vdW-DF3-opt1 predicts that the (10-10) surface of Y3CuAl5 (P-62m) (6.0 Å film) (remark: doubtful: it includes the strain energy of another functional's geometry) has an E_surf of 1.53 J/m^2.

HSE06 hybrid DFT gives a film with its surfaces parallel to the (100) planes of Ga1 Hf1 V1 (approximately 9 Å thick, indexed in the unit cell of the ordered structure) an electronic DOS in a window of about ±0.2 eV centered on the Fermi energy of 0.671 states/eV per atom.

HSE06 hybrid DFT predicts that a neutral vacancy on the Si sublattice in Nb1 Si2 Ti2 (P4/mbm, no. 127) (relative to the pure elements, supercell of 30 atoms) (remark: doubtful: it includes the strain energy of another functional's geometry) has a formation energy E_f of 3.85 eV.

mBEEF predicts that Ta incorporated on the W sublattice in Ba2 Mn1 O6 W1 (I4/mmm, no. 139) (1-in-4 replacement) (remark: not the ground state) has a total magnetization of the cell of 19 μ_B and a highest spin moment of any atom of 4.378 μ_B.

r2SCAN meta-GGA gives Ru substituting for Be in BeTe (F-43m) (1 in 27) an a-axis lattice constant of 5.674 Å, an average of the 4 shortest interatomic distances from the doping site of 2.587 Å and a per-atom volume change ΔV/V_0 of 0.803 %.

r2SCAN meta-GGA gives a neutral Si-on-Pd antisite (3-fold site) in Pd2 Pt1 Ru3 Si3 (Pm, no. 6) (36-atom supercell) (remark: doubtful: the cell, or its vacuum, may be too small for this result) an average outward relaxation of the first-neighbor shell around the defect of 0.319 Å and a largest displacement of a host atom of 0.620 Å.

PBEsol+D3 gives Ag incorporated on the Si sublattice (site 1 of 2) in 4H-SiC (P6_3mc, no. 186) (doped with 2.78% silver) (remark: doubtful) a total magnetization of the cell of 1.025 μ_B.

DFT (PBEsol) predicts that Pt substituting for Cu in AgCuIn4 (Fmmm) (1 in 4) (remark: doubtful: the average over energy may be far from the value at the Fermi level itself, and can even change the other way) has an electronic DOS in a window of about ±0.4 eV centered on the Fermi energy of 0.368 states/eV per atom.

r2SCAN meta-GGA gives Li substituting for Ag (site 2 of 4) in Ag5Al3 (I4mm) (20% Li) an electronic DOS in a window of about ±0.4 eV centered on the Fermi energy of 0.237 states/eV per atom.

Measurements on undoped MgTe (F-43m) find a band gap of 3.67 eV (2 K). MS-PBEl predicts that Be incorporated on the Mg sublattice in NiAs-type MgTe (doped with 5.56% beryllium) has a calculated largest gap near E_F of 1.203 eV and a calculated electronic gap between occupied and empty levels of 1.203 eV.

DFT (PBEsol) gives Li1 Rh1 S2 (P-3m1, no. 164) a second-order elastic constant C13 of 42.54 GPa, a second-order elastic constant C33 of 88.12 GPa, a second-order elastic constant C44 of 32.68 GPa, a Poisson's ratio (Voigt–Reuss–Hill average) of 0.272, an isotropic aggregate V_P of 5.287 km/s and an aggregate shear-wave velocity V_S of 2.958 km/s.

r²SCAN+D3(BJ) gives Ru1 Zr5 (P4/mmm, no. 123) an electronic DOS in a window of about ±0.2 eV centered on the Fermi energy of 0.952 states/eV per atom.

EAM (force field) gives the Ag1 Ti3 (100) surface (P4/nmm, no. 129) (slab thickness = 4.3 Å) (remark: doubtful: the cell's symmetry or starting geometry may have kept it from a lower structure) an E_surf of 1.43 J/m^2.

DFT (PBEsol) predicts that Pt substituting for Ag in AgIF6 (Fm-3m) (1 in 4) (remark: doubtful) has a total magnetization of the cell of 0.378 μ_B and a highest spin moment of any atom of 0.035 μ_B.

HISS gives Y substituting for Ca (8-fold site) in Ca2Ir2GaSi (P4mm) (1 in 8) an electronic DOS in a window of about ±0.4 eV centered on the Fermi energy of 0.334 states/eV per atom.

r²SCAN+SOC gives Cd incorporated on the Au sublattice in Au1 Ba1 Mg2 Si1 (I4mm, no. 107) (1-in-5 replacement) an electronic DOS in a window of about ±0.4 eV centered on the Fermi energy of 0.389 states/eV per atom.